Benchmark for TbS (Fm-3m)

Volume
- calculated, r2SCAN: 21.23 Å³/atom
- calculated, PBE: 21.41 Å³/atom
- measured: 20.98 Å³/atom (diffraction)

Density
- calculated, PBE: 7.41 g/cm³
- calculated, r2SCAN: 7.47 g/cm³
- measured: 7.56 g/cm³ (NaCl type)